Task: estimate the SCAN result for Na$_2$ZnGe$_2$S$_6$ [Cc, No. 9].
Answer: formation energy -0.83 eV/atom

Q: What does r2SCAN give for Be2SiO4 [R-3]?
A: The formation energy is -3.02 eV/atom.
In experiments on it, the formation enthalpy is -2149.3 kJ/mol, or -3.1823 eV/atom (phenacite, 298 K).

Task: estimate the PBE result for Nd3Ga3Ge2O10S3 [P-62c].
Answer: formation energy -2.10 eV/atom

Q: What does r2SCAN+D3 give for the Ni-Nb-Sn compound Ni$_2$NbSn [Fm$\bar{3}$m, No. 225]?
A: The formation energy is -0.23 eV/atom.

Task: estimate the AM05 result for β-RuP4 [P-1].
Answer: formation energy -0.52 eV/atom

Q: What does revTPSS give for defect chalcopyrite mercury thiogallate?
A: The formation energy is -0.54 eV/atom.

Q: What does r2SCAN+rVV10 give for cesium copper zirconium sulfide (CsCuZrS$_3$) [Cmcm, No. 63]?
A: The formation energy is -1.52 eV/atom.

Q: What does r2SCAN give for SbSeI [Pnma]?
A: The formation energy is -0.36 eV/atom.
As measured, it has a formation enthalpy of -77.31 kJ/mol (powder, 298 K, electromotive force).

Task: estimate the vdW-DF-cx result for Na2Mg(CO3)2 [R-3].
Answer: formation energy -1.97 eV/atom

Task: estimate the B3LYP result for the Sc-Au compound ScAu$_2$ [I4/mmm, No. 139].
Answer: formation energy -0.91 eV/atom
When it is measured, the formation enthalpy is -0.8644 eV/atom (high-temperature direct synthesis calorimetry).

Q: What does SCAN give for SeCl4 [C2/c]?
A: The formation energy is -0.49 eV/atom.
When it is measured, the formation enthalpy is -0.401 eV/atom.

Task: estimate the optB86b-vdW result for LiZnN [F-43m].
Answer: formation energy -0.38 eV/atom
When it is measured, the formation enthalpy is -137 kJ/mol (powder, high-temperature oxide melt drop solution calorimetry).